Crystal  Space group  Case  Theory  V/N [Å^3/atom]  experiment
WTiO4  Cmmm  +1.6% uniaxial strain along [010]  GGA-PBEsol  10.9  -
CaBa₂B₂O₆  C2/m  -  PET-OMAD-S (machine-learned potential)  13.6  volume 13.76 Å³/atom (diffraction)
InGaP2  P3m1  -  GFN1-xTB (tight binding)  24.1  -
Sn₄Ge₇Si  P3m1  (0001) biaxial strain, ε = -1.6%  PET-OMAD-S (machine-learned potential)  25.7  -